Calculated properties

Within DFT (PBE), Mg2SO [P4/mmm] (+1% biaxial strain in the (001) plane) is found to have a computed band gap of 3.0 eV.
BiSb<sub>3</sub>Se<sub>2</sub>Te<sub>4</sub> [No. 8] (biaxially strained by +0.8% in the (001) plane) was studied in HSE06@PBE (remark: doubtful: the gap is so narrow that the bands may be crossed or inverted), where its computed band gap equals 0.1 eV.
ReMo<sub>3</sub>Se<sub>8</sub> [No. 44] was studied in r2SCAN+rVV10, where its formation enthalpy equals -0.6 eV per atom.
Within PBE+D3(BJ), CuScAsCl [No. 160] is found to have a DOS within ~0.2 eV of E<sub>F</sub> of 0.909 states/eV per atom and a mean Fermi velocity ⟨v<sub>F</sub>⟩ of 2.458 10⁵ m/s.
TiBiSc2O6 [R32] (at 4 GPa) was studied in DFT (PBE), where its cell parameter a equals 5.577 Å, its c lattice constant equals 13.85 Å, its ρ equals 5.911 g/cm3, its mean nearest-neighbour distance equals 2.000 Å, its shortest Ti–X distance (X in the first shell) equals 1.862 Å and its longest Ti bond length in the first coordination shell equals 1.862 Å.
Within AM05, body-centered cubic gold (remark: doubtful) is found to have a DOS within ~0.2 eV of E<sub>F</sub> of 0.276 states/eV per atom.
CoNiCu2 [P4mm] was studied in PET-OMat-S (machine-learned potential), where its formation enthalpy equals 0.0 eV per atom.
Within r2SCAN meta-GGA, LaPd<sub>2</sub>Ge<sub>2</sub> [No. 139] is found to have a cell parameter a of 4.385 Å, a c lattice constant of 10.12 Å, a ρ of 8.480 g/cm3, a mean nearest-neighbour distance of 2.689 Å, a shortest La–X distance (X in the first shell) of 3.345 Å and a longest La bond length in the first coordination shell of 3.349 Å. Experiment gives it a = 4.338, c = 10.063 Å (CeAl2Ga2 type).
Within DFT (PBE), IrRhAl<sub>2</sub> [No. 123] is found to have a DOS within ~0.2 eV of E<sub>F</sub> of 0.292 states/eV per atom and a mean Fermi velocity ⟨v<sub>F</sub>⟩ of 4.422 10⁵ m/s.
Within HSE06@PBE, HfSn<sub>3</sub>S<sub>7</sub>Se [No. 156] is found to have a computed band gap of 1.4 eV.
MgSnO<sub>2</sub> [No. 74] (uniaxial [010] strain of +1.5%) was studied in DFT-LDA, where its average volume per atom equals 16 A^3/atom.
Within DFT (PBE), MgGeSn<sub>2</sub>N<sub>4</sub> [No. 5] (applied [001]–[010] shear of +1.5%) is found to have a mean nearest-neighbour distance of 2.044 Å, a shortest Ge–X distance (X in the first shell) of 1.906 Å and a longest Ge bond length in the first coordination shell of 2.186 Å.
Within AM05, Ge<sub>3</sub>Si<sub>3</sub>N<sub>8</sub> [No. 6] (remark: doubtful: it includes the strain energy of another functional's geometry) is found to have a formation enthalpy of -0.6 eV per atom.
Within DFT (PBEsol), GeSnO<sub>4</sub> [No. 65] (remark: without LO-TO splitting) is found to have a highest optical phonon frequency at Γ of 773 1/cm.
2H-SiC [P63mc] was studied in GW (G0W0 from PBE), where its computed band gap equals 3.1 eV. In the lab, it shows a band gap of 3.3 eV (2H).
Cd<sub>6</sub>S<sub>3</sub>Se<sub>2</sub>Te [No. 157] (uniaxial [1-100] strain of -3%) was studied in Stillinger-Weber (force field), where its E<sub>strain</sub> equals 6.791 meV per atom and its uniaxial normal stress (compression negative) equals -2.670 GPa.
MnZnO2 [P3m1] (spins ferromagnetic) was studied in DFT (PBEsol), where its formation enthalpy equals -1.3 eV per atom.
NbSnS<sub>4</sub> [No. 10] (uniaxial [010] strain of -0.75%) was studied in PBE+D3(BJ), where its DOS within ~0.2 eV of E<sub>F</sub> equals 0.434 states/eV per atom and its uniaxial normal stress (compression negative) equals -0.816 GPa.
BaPbZrSnO<sub>6</sub> [No. 216] was studied in PET-OMAD-S (machine-learned potential), where its average volume per atom equals 14 A^3/atom.
Within SCAN, Pt<sub>2</sub>NBr [No. 115] (at the lattice parameters of Pt<sub>2</sub>NI) is found to have a mean Fermi velocity ⟨v<sub>F</sub>⟩ of 2.210 10⁵ m/s.
HfZrC<sub>2</sub> [No. 160] was studied in DFT (PBE), where its computed lowest direct bandgap equals 0.386 eV.
In<sub>4</sub>PAs<sub>3</sub> [No. 25] (biaxially strained by +2.4% in the (001) plane) was studied in GFN1-xTB (tight binding), where its average volume per atom equals 28 A^3/atom.
NbTiN2 [P4/mmm] was studied in DFT (PBE), where its average volume per atom equals 10 A^3/atom.
β-GaAlO<sub>3</sub> was studied in DFT-LDA, where its computed lowest direct bandgap equals 3.420 eV. When GaAlO3 (alloy, R-3c) is measured, the band gap is 6.45 eV (film, XPS energy-loss onset).
Within r2SCAN meta-GGA, Pd3Nb2S8 [Pbam] is found to have an average volume per atom of 21 A^3/atom.
Within DFT (PBE), cubic Ti<sub>3</sub>Sb (uniaxial [001] strain of -1.6%) is found to have an average volume per atom of 18 A^3/atom. In experiments on unstrained Ti3Sb (Pm-3n), the volume is 17.76 Å³/atom (diffraction).
Within vdW-DF-cx, SnGe [No. 194] is found to have a DOS within ~0.2 eV of E<sub>F</sub> of 0.490 states/eV per atom.
polar orthorhombic zirconium dioxide was studied in r2SCAN meta-GGA, where its average volume per atom equals 11 A^3/atom. As measured, it has a volume of 11.28 Å³/atom (diffraction).
Pd6Ge2Si [P-6] (-3.6% biaxial strain in the (0001) plane) was studied in PET-MAD-S 1.6 (machine-learned potential), where its average volume per atom equals 15 A^3/atom.
ZrNiSi<sub>2</sub> [No. 31] (ε<sub>biax</sub> = +1.5% in the (100) plane, all other strains zero) was studied in DFT (PBEsol), where its mean nearest-neighbour distance equals 2.457 Å, its shortest Zr–X distance (X in the first shell) equals 2.729 Å and its longest Zr bond length in the first coordination shell equals 3.429 Å.
Within DFT (PBE), a sheet of Ge2TeSe (+1% uniaxial strain along a shortest lattice vector) is found to have an in-plane strain perpendicular to the loading direction of -0.651 %.
Within PET-OMat-S (machine-learned potential), CuCoPtNi [No. 47] is found to have a bulk modulus B<sub>0</sub> of 172 GPa.